First-principles data

compound & symmetry & system & method & remark & result & observed \\
\hline
monoclinic BiAgGeTe$_3$ & P2$_1$/m & - & r2SCAN+rVV10 & - & zz component of the Ag electric-field-gradient tensor in its principal axis system -3.01 ×10²¹ V/m²; asymmetry parameter of the electric field gradient at Ag 0.45; zz component of the Bi electric-field-gradient tensor in its principal axis system 9.77 ×10²¹ V/m²; asymmetry parameter of the electric field gradient at Bi 0.45; Bi NQCC (absolute value) 99.7 MHz; Bi NQR frequency ν$_{NQR}$ (highest line) 16.3 MHz & - \\
La2HfIn9 & P4/mmm & neutral La vacancy, La-rich & r²SCAN & ends as Hf on La's site, 4.5 Å from a vacancy of Hf & formation enthalpy 2.52 eV & - \\
hexagonal Al$_3$IrLa$_2$ & P6$_3$/mmc & - & r²SCAN & - & zz component of the Ir electric-field-gradient tensor in its principal axis system 5.05 ×10²¹ V/m²; asymmetry parameter of the electric field gradient at Ir 0.00 & - \\
tetragonal AgPd$_2$Co & P4/mmm & - & r²SCAN & - & average volume of cobalt atoms by Bader partitioning 10.7 Å³; average volume of palladium atoms by Bader partitioning 16.2 Å³; average volume of silver atoms by Bader partitioning 15.9 Å³ & - \\
hexagonal Al$_2$AuAgO$_4$ & P-6m2 & - & r2SCAN+SOC & The undoped crystal's own electrons and holes change the coefficient by 10 μV/K or more up to 10¹⁸ per cm³ at 600 K and up to 10¹⁹ at 900 K, and the second set's often at heavier doping and lower temperature too. Those values hang on the gap, and on giving electrons and holes the same relaxation time. r2SCAN usually makes a gap too narrow. HSE06 gives these bands a gap of 1.36 eV & Seebeck coefficient S$_a$ of the undoped material at 300 K 700 uV/K; undoped c-axis Seebeck coefficient at 300 K -1126 uV/K & - \\
Mg4NiIrIn2 & P-6m2 & 193Ir Mössbauer spectrum & r²SCAN & - & Ir Mössbauer ΔE$_Q$ -0.22 mm/s; zz component of the Ir electric-field-gradient tensor in its principal axis system -1.41 ×10²¹ V/m²; asymmetry parameter of the electric field gradient at Ir 0.00 & - \\
monoclinic TiGa$_2$O$_5$ & C2/c & temperature: 300 K & r²SCAN & - & percentage contribution of four-phonon processes to the scattering of heat-carrying phonons 24; coherences' conductivity κ$_C$ as a percentage of total lattice thermal conductivity 33 & - \\
MnVSe4 & C2/m & - & r2SCAN+SOC & - & orbital moment of Mn with magnetisation in the [0.19 0 1] direction 0.027 Bohr magnetons; Mn orbital moment for magnetization along the b axis 0.030 Bohr magnetons & - \\
VIr2Pt & P4/mmm & - & r²SCAN & - & Ir NQCC (absolute value) 101 MHz; Ir NQR frequency ν$_{NQR}$ (highest line) 51.2 MHz; zz component of the Pt electric-field-gradient tensor in its principal axis system -2.08 ×10²¹ V/m²; asymmetry parameter of the electric field gradient at Pt 0.00 & - \\
HgGe2I4 & R-3m & - & r2SCAN+rVV10 & - & zz component of the Hg electric-field-gradient tensor in its principal axis system -1.81 ×10²¹ V/m²; asymmetry parameter of the electric field gradient at Hg 0.00; Hg NQCC (absolute value) 17.0 MHz; Hg NQR frequency ν$_{NQR}$ (highest line) 8.49 MHz & - \\
tetragonal MgCu$_2$O$_4$ & I4$_1$/a & - & GW (G0W0 from r2SCAN) & - & calculated energy band gap 1.60 eV & - \\
monoclinic Ti$_2$Sr$_5$N$_6$ & C2/c & point defect Nb$_{\mathrm{Ti}}$, growth conditions giving the lowest defect formation energy & r2SCAN with HSE06 band edges & further charges may be stable & midgap formation energy 0.39 eV & - \\
Ca2FeMoO6 & P21/c & - & r2SCAN+U & - & magnetization 0.40 T & net moment 0.36 μB/atom (give or take 0.1, with Fe on 4% of the Mo sites, at 5 K, by SQUID magnetometry, on a polycrystal) \\
BaAuSe3 & P21/m & - & r2SCAN+rVV10 & - & Au NQCC (absolute value) 372 MHz; Au NQR frequency ν$_{NQR}$ (highest line) 205 MHz & - \\
tetragonal La$_2$Ba & I4/mmm & - & r²SCAN & - & plasma frequency 1.93 eV; Fermi velocity v$_F$ (rms) 2.42 ×10⁵ m/s; interconnect figure of merit ρλ 34.5 ×10⁻¹⁶ Ω m²; lowest free-carrier plasma energy 1.60 eV; max. plasma freq. 2.08 eV; figure of merit ρλ along the optimal transport axis 30.3 ×10⁻¹⁶ Ω m² & - \\
hexagonal Ga$_2$Au$_2$HfSc & P-6m2 & - & r²SCAN & - & energy above the convex hull 20 meV per atom & - \\
AgGaO2 & Pna21 & neutral Ga vacancy, Ga-rich & r²SCAN & ends as Ag on Ga's site beside a vacancy of Ag & formation enthalpy 7.53 eV & - \\
monoclinic Ti$_2$CrF$_9$ & C2 & - & GW (G0W0 from r2SCAN) & - & calculated lowest direct bandgap 1.69 eV; calculated energy gap including spin-orbit interaction 1.65 eV; quasiparticle renormalization factor Z at the VBM 0.49; Z(CBM) 0.54 & - \\
AgCu2MnS4 & I-42m & - & r2SCAN+SOC & - & magneto-crystalline anisotropy energy density K$_{MCA}$ -0.037 MJ/m³; magnetocrystalline anisotropy energy -0.035 meV per magnetic atom & - \\
AuInP2 & C2/m & - & r²SCAN & - & zz component of the Au electric-field-gradient tensor in its principal axis system -36.9 ×10²¹ V/m²; asymmetry parameter of the electric field gradient at Au 0.23; Au NQCC (absolute value) 488 MHz; Au NQR frequency ν$_{NQR}$ (highest line) 246 MHz & - \\
film of chromium monosilicide on aluminum nitride (000-1) & - & - & r²SCAN & - & interfacial energy γ 2.53 J/m2 & - \\
tetragonal Ag$_2$IrMg$_2$ & I4/mmm & Mössbauer signal from 193Ir nuclei & r²SCAN & - & Ir Mössbauer ΔE$_Q$ 1.65 mm/s; zz component of the Ir electric-field-gradient tensor in its principal axis system 10.7 ×10²¹ V/m²; asymmetry parameter of the electric field gradient at Ir 0.00 & - \\
tetragonal CuNaC$_2$ & P4/mmm & temperature: 300 K & r²SCAN & - & lattice thermal conductivity κ$_L$ in the a direction 3.0 W/(m·K); lattice thermal conductivity along the b axis 3.0 W/(m·K); phonon thermal conductivity parallel to c 44 W/(m·K) & - \\
La3IrAu & Cmcm & 193Ir Mössbauer spectrum & r²SCAN & - & Ir Mössbauer ΔE$_Q$ 1.18 mm/s; zz component of the Ir electric-field-gradient tensor in its principal axis system 6.74 ×10²¹ V/m²; asymmetry parameter of the electric field gradient at Ir 0.92 & - \\